Calculated properties

LaNi2Zn5 (space group Immm, No. 71) by r2SCAN meta-GGA => volume per atom 16.2 A^3/atom
MnGaAl (space group P4/nmm, No. 129) by r2SCAN meta-GGA => volume per atom 14.9 A^3/atom
Mg2NbN3 (space group P21/c) by r2SCAN meta-GGA => volume per atom 10.5 A^3/atom
Sr5Sn2As6 (space group Pbam) by r2SCAN+rVV10 => volume per atom 28.8 A^3/atom; vs measured: volume 28.80 Å³/atom (150 K, diffraction)